[r²SCAN] TaCrO4 [Cmmm], under biaxial strain of -2% in the (001) plane: theoretical VBM–CBM gap = 0.64 eV; vs lab value: unstrained TaCrO4 (alloy, P42/mnm): band gap 2.82 eV (UV-vis diffuse reflectance)
[PBE0@PBE] Ga2SeS [P3m1], P3m1 order with 33% unlike pairs: theoretical VBM–CBM gap = 2.53 eV
[HSE06@PBE] Si5GeN8 [Pm], uniaxial [100] strain of -1.5%: theoretical VBM–CBM gap = 5.44 eV
[PBEsol+SOC] RbF [Fm-3m], on the lattice of KF: theoretical VBM–CBM gap = 6.21 eV; vs lab value: unstrained RbF (rock salt, Fm-3m): band gap 10.3 eV (mostly low-temperature values)